{"compound": "CaCu2SiS4", "space_group": "I-42m, No. 121", "method": "r2SCAN+D3(BJ)", "remark": "without LO-TO splitting", "top zone-centre optical mode [1/cm]": 529}
{"compound": "Rb2LiBi", "space_group": "Cmcm, No. 63", "method": "DFT-HSE06", "remark": "without LO-TO splitting", "top zone-centre optical mode [1/cm]": 410}
{"compound": "Fr2MoAgCl6", "space_group": "Fm-3m", "method": "DFT-PBEsol", "remark": "without LO-TO splitting", "top zone-centre optical mode [1/cm]": 302}
{"compound": "Rb4BeP2", "space_group": "R-3m, No. 166", "method": "DFT-PBEsol", "remark": "without LO-TO splitting", "top zone-centre optical mode [1/cm]": 851}
{"compound": "delafossite AgInO2", "space_group": "R-3m", "system": "-3% uniaxial strain along [11-20]", "method": "PET-OMat-S+D3(BJ) (machine-learned potential)", "remark": "without LO-TO splitting", "top zone-centre optical mode [1/cm]": 587, "experiment": "unstrained AgInO2 (3-layer polytype, R-3m): highest zone-centre phonon = 614 cm⁻¹ (powder, Raman)"}
{"compound": "NiIn4", "space_group": "Pm-3m, No. 221", "method": "PET-OMat-S (machine-learned potential)", "remark": "without LO-TO splitting", "top zone-centre optical mode [1/cm]": 264}
{"compound": "TaGaP", "space_group": "P4/nmm, No. 129", "method": "DFT-PBEsol", "remark": "without LO-TO splitting", "top zone-centre optical mode [1/cm]": 335}
{"compound": "LT-ZrMo2O8", "system": "under biaxial strain of +1.6% in the (001) plane, other dimensions fixed", "method": "DFT-r2SCAN", "remark": "without LO-TO splitting", "top zone-centre optical mode [1/cm]": 1013}
{"compound": "Ca2AuAs", "space_group": "Fm-3m, No. 225", "method": "DFT-r2SCAN", "remark": "without LO-TO splitting", "top zone-centre optical mode [1/cm]": 192}
{"compound": "LiLuNiSn", "space_group": "F-43m, No. 216", "system": "(001) biaxial strain, ε = -2%", "method": "DFT (LDA)", "remark": "without LO-TO splitting", "top zone-centre optical mode [1/cm]": 408}
{"compound": "GeSi3", "space_group": "P-4m2, No. 115", "system": "(001) biaxial strain, ε = +0.75%", "method": "DFT-PBEsol", "remark": "without LO-TO splitting", "top zone-centre optical mode [1/cm]": 482, "experiment": "Si0.75Ge0.25 (diamond-type random alloy, Fd-3m): highest zone-centre phonon = 502 cm⁻¹ (film, 300 K, Raman scattering)"}
{"compound": "Ca2PtAuP2", "space_group": "P-6m2, No. 187", "system": "(001) biaxial strain, ε = +3%", "method": "DFT-r2SCAN", "remark": "without LO-TO splitting", "top zone-centre optical mode [1/cm]": 301}